{"compound": "Al2PAs", "space_group": "Pm", "system": "neutral Al vacancy (site 2 of 6), 24-atom cell", "method": "r2SCAN", "remark": "doubtful: the cell, or its vacuum, may be too small for this result", "calculated widest gap near the Fermi level [eV]": 1.011, "calculated gap between filled and empty levels [eV]": 0.379}
{"compound": "Cd2SSe", "space_group": "#156", "system": "point defect Se(i)⁰, 36-atom host supercell, chemical potentials taken from the elemental phases", "method": "r2SCAN", "remark": "doubtful: it includes the strain energy of another functional's geometry", "defect formation energy [eV]": 1.28}
{"compound": "PbSn2SSe2", "space_group": "#164", "method": "PBEsol", "remark": "without LO-TO splitting", "top optical phonon [cm⁻¹]": 197}
{"compound": "CsBrF4", "space_group": "#71", "system": "point defect v(Cs)⁰, 24-atom host supercell, chemical potentials taken from the elemental phases", "method": "PBE", "remark": "doubtful: it includes the strain energy of another functional's geometry", "defect formation energy [eV]": 5.47}
{"compound": "CrB-type NiB", "system": "(001) facet, 6.0 Å thin film", "method": "PBE", "surface energy [J/m²]": 2.50}
{"compound": "InGa2Se3", "space_group": "#156", "system": "point defect v(Ga)⁰ (site 1 of 4), 36-atom host supercell, chemical potentials taken from the elemental phases", "method": "PBE+D3(BJ)", "defect formation energy [eV]": 2.67}
{"compound": "TiRh", "space_group": "#166", "system": "(11-20) facet, 10.2 Å thin film", "method": "PBEsol", "surface energy [J/m²]": 2.01}
{"compound": "zinc-blende GaN", "space_group": "F-43m", "method": "rev-vdW-DF2", "longitudinal speed of sound in a polycrystal [km/s]": 7.220, "transverse speed of sound in a polycrystal [km/s]": 4.135, "elastic Debye temperature [K]": 601.0, "measured": "GaN (P63mc): transverse speed of sound = 4.444 km/s (single crystal, average of measured single-crystal elastic constants), Debye temperature = 600 K (298 K); GaN (wurtzite, P63mc): longitudinal speed of sound = 8 km/s"}
{"compound": "NaAlAsI", "space_group": "#69", "system": "(110) facet, 5.9 Å thin film", "method": "LDA", "ionization potential [eV]": 4.57}
{"compound": "VSn4S5Se5", "space_group": "Cm", "system": "Cl substituting for S (site 5 of 5), 10% Cl", "method": "r2SCAN", "net spin moment of the cell [μB]": 3, "largest spin moment on one atom [μB]": 1.710}
{"compound": "YAu4Ag", "space_group": "#216", "system": "point defect Pd(Au), on 1 of 16 sublattice sites", "method": "PBEsol", "density of states within about 0.4 eV of the Fermi level [states/eV per atom]": 0.451}
{"compound": "InAlN2", "space_group": "#160", "system": "point defect Se(N) (next to 1 Al and 3 In), on 1 of 14 sublattice sites", "method": "SevenNet-l3i5 (machine-learned potential)", "substitution energy [eV]": 1.87}
{"compound": "SnSi2Ge3", "space_group": "#31", "system": "(100) facet, H-terminated 6.2 Å slab", "method": "rev-vdW-DF2", "remark": "doubtful: it includes the strain energy of another functional's geometry", "surface energy relative to the bulk and H2 molecules [J/m²]": 0.397}
{"compound": "AuAg", "space_group": "R-3m", "method": "PBE", "lattice constant a [Å]": 2.943, "lattice constant c [Å]": 14.27, "density [g/cm³]": 14.18, "mean distance to the nearest neighbour [Å]": 2.923, "shortest distance between two atoms [Å]": 2.923}
{"compound": "TiNbVTaO8", "space_group": "#6", "method": "WC", "density of states within about 0.4 eV of the Fermi level [states/eV per atom]": 0.390, "spin polarisation near the Fermi level [%]": 45.95, "largest spin moment on one atom [μB]": 1.580}
{"compound": "Ge2SnSi5", "space_group": "R3m", "method": "PBEsol", "volume [Å³ per atom]": 22.3}